Calculated properties

BiSb3Sn4O14 (R-3m) / BLYP (remark: doubtful: it includes the strain energy of another functional's geometry) / heat of formation: -1.28 eV per atom
TaMoN (P4/nmm, tetragonal) / DFT-PBEsol / heat of formation: -0.91 eV per atom
Li3N (P6/mmm) / PBE+D3 (remark: doubtful: it includes the strain energy of another functional's geometry) / heat of formation: -0.48 eV per atom [lab value: formation enthalpy -170 kJ/mol, or -0.43 eV per atom (by oxide melt drop solution calorimetry)]
diindium pentatelluride (I4/m, tetragonal) / DFT-PBEsol / heat of formation: -0.20 eV per atom [lab value: In2Te5 (phase not stated): formation enthalpy -191.7 kJ/mol, or -0.2838 eV/atom]
phenacite-type trigermanium tetranitride / PBE+D3(BJ) (remark: doubtful: it includes the strain energy of another functional's geometry) / heat of formation: -0.08 eV per atom [lab value: Ge3N4 (phase not stated): formation enthalpy -67 kJ/mol (298 K)]
NbWMo2S8 (Pm, monoclinic), 2D form, 1L / DFT (r2SCAN) (remark: doubtful: it includes the strain energy of another functional's geometry) / heat of formation: -1.02 eV per atom
Al4Sb3Bi (Pmm2, orthorhombic) / PET-MAD-S 1.6 (machine-learned potential) / heat of formation: -0.20 eV per atom
SiGeS4O12 (P-1) / DFT (r2SCAN) / heat of formation: -1.53 eV per atom
ordered W0.5Mo0.5SSe (Pm, monoclinic), 2D form, 1L / PET-OMat-S+D3(BJ) (machine-learned potential) / heat of formation: -0.69 eV per atom
InGa2As3 (Imm2, orthorhombic) / SevenNet-0 (machine-learned potential) / heat of formation: -0.30 eV per atom
rutile-type vanadium difluoride / DFT-PBE / heat of formation: -2.47 eV per atom
TiW3Al2C2 (P3m1) / DFT-PBE (remark: doubtful: it includes the strain energy of another functional's geometry) / heat of formation: -0.25 eV per atom